First-principles data

PBEsol gives InCu3O2 (P2) a volume of 15.0 Å³ per atom.
LAK gives cubic TaC (+1.5% uniaxial strain along [111]) a volume of 11.4 Å³ per atom. Experiment gives unstrained TaC (Fm-3m) a volume of 11.04 Å³/atom (diffraction).
rVV10 gives Sn4Te4SSe3 (Cm) a volume of 29.1 Å³ per atom.
PET-OMat-S (machine-learned potential) predicts that Pb3ZnSe4 (P4/mmm) has a volume of 27.9 Å³ per atom.